formula, symmetry, system, theory, remark, result, observed
Ti2NbHfSr2Ba2O12, "P-4m2, no. 115", -, DFT-PBE, doubtful, electronic DOS in a window of about ±0.4 eV centered on the Fermi energy 0.166 states/eV per atom, -
rutile-type ZrO2, P42/mnm, "(001) surface, 8.1 Å film", DFT-PBEsol, -, calculated E_g (direct) 3.080 eV, "bulk ZrO2 (monoclinic, P21/c): smallest direct gap 5.3 eV (electron energy loss spectroscopy)"
Na4Ta2NbBiO12, I4/mmm, -, DFT-PBEsol, doubtful: it includes the strain energy of another functional's geometry, mixing enthalpy with respect to P4/mmm Na2TaNbO6 and P4/mmm Na2TaBiO6 -14.67 meV atom⁻¹, -
Si3CGe2, "I-4m2, no. 119", "neutral vacant silicon site (Va_{Si}) (next to 2 Ge and 2 Si), vs. pure elements, 30 atoms/cell", PET-MAD-S 1.6 (machine-learned potential), -, E_f 1.64 eV, -
Ga3Mg, "P6_3/mmc, no. 194", "cadmium incorporated on the magnesium sublattice (Cd_{Mg}), substitution level 1/6", SCAN, -, electronic DOS in a window of about ±0.4 eV centered on the Fermi energy 0.387 states/eV per atom, -
titanium carbide, -, "(001) thin film, approximately 9 Å thick, with Hf on the outermost Ti sites", DFT-PBE, -, mean distance to the closest neighbouring atom 2.151 Å; vertical distance between the top and bottom atoms 6.855 Å; nearest-neighbour separation between a substitutional atom and the host film 2.169 Å, -
Nb2Cd3P4, P-43m, "Al substituting for Cd, 1 in 12", PET-MAD-S 1.6 (machine-learned potential), -, energy of substitution -0.80 eV, -
Ni3Pd2PtSi3, "Amm2, no. 38", "(010) surface plane, 5.3-Å-thick slab", DFT-PBE, -, E_surf 1.64 J m-2, -